double hexagonal close-packed La by DFT (PBEsol) => atomic volume 34.4 A^3/atom; vs measured: volume = 37.42 Å³/atom (diffraction)
tetragonal Nb2VCN2 in I4mm by DFT (PBEsol) => atomic volume 10.1 A^3/atom
rocksalt YAs by DFT (PBE) => atomic volume 24.7 A^3/atom; vs measured: volume = 24.21 Å³/atom (diffraction)
B2 HfRu in Pm-3m by optB88-vdW => atomic volume 16.9 A^3/atom; vs measured: volume = 16.77 Å³/atom (diffraction)
rhombohedral NaYSe2 in R-3m, -1.6% biaxial strain in the (0001) plane by revPBE => atomic volume 26.3 A^3/atom
tetragonal PbTiO3 in P4mm by SevenNet-0 (machine-learned potential) (remark: doubtful: it relaxed to a cell whose proportions differ from the given one's by over 8%) => atomic volume 14.3 A^3/atom; vs measured: volume = 12.62 Å³/atom (298 K, diffraction)
hexagonal TiB2, at 2.5 GPa by PET-OMAD-S (machine-learned potential) => atomic volume 8.3 A^3/atom; vs measured: TiB2 (P6/mmm) at ambient pressure: volume = 8.55 Å³/atom (diffraction)
cubic K3Sb by DFT (LDA) => atomic volume 34.5 A^3/atom; vs measured: volume = 38.29 Å³/atom (diffraction)
trigonal AlB2N2P in P3m1 by LAK => atomic volume 9.7 A^3/atom
Au in Fm-3m, at 4.5 GPa by EAM (force field) => atomic volume 16.6 A^3/atom; vs measured: Au (Fm-3m) at ambient pressure: volume = 16.88 Å³/atom (293 K, diffraction)
cubic PdIn in Pm-3m by DFT (PBE) => atomic volume 18.0 A^3/atom
tetragonal SnSi3 in P-4m2, -2.4% uniaxial strain along [100] by PET-OMat-S (machine-learned potential) => atomic volume 23.5 A^3/atom
GeSi7 in P-4m2 by PET-OMat-S (machine-learned potential) => atomic volume 20.8 A^3/atom
diamond cubic Si in Fd-3m, at 8 GPa by DFT (PBE) => atomic volume 18.9 A^3/atom; vs measured: Si (Fd-3m) at ambient pressure: volume = 20.02 Å³/atom (298 K, diffraction)
monoclinic NaLi2Co3O6 in C2/m by DFT (PBE) => atomic volume 8.8 A^3/atom
tetragonal InAl2P3 in I-4m2 by DFT (PBEsol) => atomic volume 22.0 A^3/atom
cubic Li2IrGa in F-43m by optB88-vdW => atomic volume 13.6 A^3/atom; vs measured: Li2IrGa (Fm-3m): volume = 13.77 Å³/atom (diffraction)
Ag3Cu3Sn2 in P-6m2 by DFT (r2SCAN) => atomic volume 16.6 A^3/atom
TiZr3N4 in P4/mmm by DFT (r2SCAN) => atomic volume 11.5 A^3/atom
cubic AuCuAl in F-43m by DFT (LDA) => atomic volume 15.9 A^3/atom
tetragonal ScAl2N3 in I-4m2 by DFT (PBEsol) => atomic volume 11.7 A^3/atom
trigonal PdTe2 in P-3m1 by DFT (PBEsol) => atomic volume 23.9 A^3/atom; vs measured: volume = 23.90 Å³/atom (113 K, diffraction)
vacancy-ordered double perovskite Rb2PtCl6 in Fm-3m by PET-MAD-S 1.6 (machine-learned potential) => atomic volume 27.8 A^3/atom; vs measured: volume = 26.81 Å³/atom (diffraction)
periclase (MgO), +1.2% biaxial strain in the (001) plane by rigid-ion Morse (force field) => atomic volume 9.7 A^3/atom; vs measured: unstrained MgO (Fm-3m): volume = 9.33 Å³/atom (diffraction)
Nb2AlC MAX phase, -1.5% biaxial strain in the (10-10) plane by DFT (PBEsol) => atomic volume 14.0 A^3/atom
rocksalt NaF in Fm-3m by DFT (PBEsol) => atomic volume 12.5 A^3/atom; vs measured: volume = 12.49 Å³/atom (341 K, diffraction)
rocksalt TaC in Fm-3m, +0.5% biaxial strain in the (001) plane by revPBE => atomic volume 11.4 A^3/atom; vs measured: unstrained TaC (Fm-3m): volume = 11.04 Å³/atom (diffraction)
tetragonal TiTaRu2 in P4/mmm by DFT (r2SCAN) => atomic volume 15.0 A^3/atom
tetragonal RuCuNb2 in P4/mmm by PET-OMAD-S (machine-learned potential) => atomic volume 15.1 A^3/atom
2H-SnS2 in P-3m1, -0.75% biaxial strain in the (0001) plane by DFT (LDA) => atomic volume 21.7 A^3/atom
La2Bi in I4/mmm by SevenNet-0 (machine-learned potential) => atomic volume 34.5 A^3/atom
tetragonal TaZr2TiN4 in P4/mmm by PET-OMat-S (machine-learned potential) => atomic volume 11.2 A^3/atom